## TiNiCu4Al2 (Pmmm)
EAM (force field) results
average volume per atom: 13.9 Å^3/atom

## NaSrHgBi (F-43m), -4.5% biaxial strain in the (001) plane
PET-MAD-S 1.6 (machine-learned potential) results
average volume per atom: 29.3 Å^3/atom

## HfMnCoPt (Pmmm)
r²SCAN results
remark: doubtful: it relaxed to a cell whose proportions differ from the given one's by over 8%
average volume per atom: 15.5 Å^3/atom

## Sn5S6Te4 (P3m1), -1.6% biaxial strain parallel to (0001)
r²SCAN+D3(BJ) results
average volume per atom: 26.1 Å^3/atom

## C10H8Cl2CuI2N2 (P-1), under uniaxial strain of +1% in the [100] direction
rVV10 results
average volume per atom: 13.4 Å^3/atom
experiment: unstrained C10H8Cl2CuI2N2 (P-1): volume 13.66 Å³/atom (120 K, diffraction)

## Fe13Ir3 (P4/mmm)
PBEsol results
average volume per atom: 11.9 Å^3/atom

## Bi3S4 (R-3m)
HSE06+D3(BJ) results
average volume per atom: 24.9 Å^3/atom

## Sc2Ta2BC2 (P1)
PBEsol results
average volume per atom: 13.7 Å^3/atom

## BeHg3Te3S (R3m)
r²SCAN results
average volume per atom: 29.4 Å^3/atom

## B13C2 (R-3m)
PBEsol results
average volume per atom: 7.4 Å^3/atom

## Y8Se3 (R-3m)
r²SCAN+rVV10 results
average volume per atom: 29.0 Å^3/atom

## BaVCoP2 (I-4m2), external pressure of 6 GPa
r²SCAN results
average volume per atom: 18.1 Å^3/atom

## MoMnIrGe (F-43m), under uniaxial strain of -1% in the [001] direction
PBEsol results
remark: doubtful
average volume per atom: 13.6 Å^3/atom

## FeCoNi2 (I4/mmm), +1.2% biaxial strain parallel to (001)
optPBE-vdW results
average volume per atom: 11.3 Å^3/atom

## Au2CdGeTe4 (Fmm2)
PBEsol results
average volume per atom: 30.9 Å^3/atom

## CdPbO3 (R-3)
r²SCAN results
average volume per atom: 14.1 Å^3/atom

## Sn2SeTe (Pmn2_1)
vdW-DF-cx results
average volume per atom: 29.6 Å^3/atom

## VPt2S2Se4 (P3m1), antiferromagnetic order between adjacent (0001) planes
r²SCAN+D3(BJ) results
average volume per atom: 20.0 Å^3/atom

## In4Pd2GaAl (P-6m2)
PET-OMat-S (machine-learned potential) results
average volume per atom: 21.2 Å^3/atom

## Ba2SrHf3O9 (P4/mmm), external pressure of 1.5 GPa
CHGNet 0.3.0 (machine-learned potential) results
average volume per atom: 14.5 Å^3/atom

## Fe2Pd9Bi (I4/mmm), I4/mmm ordered phase, 67% dissimilar pairs
PBEsol results
remark: not the ground state
average volume per atom: 15.0 Å^3/atom

## Cu3Ga (Fm-3m)
HSE06 results
average volume per atom: 12.6 Å^3/atom

## MgZn4Se4Te (Imm2), -2.4% biaxial strain parallel to (001)
r²SCAN results
average volume per atom: 24.0 Å^3/atom

## hexagonal diamond silicon (P6_3/mmc), -2.4% biaxial strain parallel to (11-20)
SCC-DFTB (tight binding) results
average volume per atom: 19.7 Å^3/atom
experiment: unstrained Si (Fd-3m): volume 20.02 Å³/atom (300 K, diffraction)

## Cu2Al3 (P-3m1), +1.6% biaxial strain parallel to (10-10)
PBEsol results
average volume per atom: 14.8 Å^3/atom

## NbWCo4 (F-43m)
vdW-DF2 results
average volume per atom: 13.1 Å^3/atom

## ilmenite-type ZnSnO3 (R-3), -0.5% uniaxial strain along [0001]
PET-OMat-S+D3(BJ) (machine-learned potential) results
average volume per atom: 11.6 Å^3/atom

## KYbBr3 (Pm-3m)
r²SCAN results
average volume per atom: 35.0 Å^3/atom

## Mn5In2Al (I4/mmm)
PBEsol results
average volume per atom: 13.8 Å^3/atom

## A15 niobium-germanium (Pm-3n), -0.5% biaxial strain parallel to (111)
r²SCAN results
average volume per atom: 17.0 Å^3/atom
experiment: unstrained Nb3Ge (Pm-3n): volume 17.25 Å³/atom (diffraction)

## In2Al4P3Sb3 (P3m1)
PET-OMAD-S (machine-learned potential) results
average volume per atom: 26.1 Å^3/atom

## nickel monoaluminide (NiAl) (P2_13)
PET-OMAD-S (machine-learned potential) results
average volume per atom: 12.0 Å^3/atom
experiment: NiAl (Pm-3m): volume 11.96 Å³/atom (diffraction)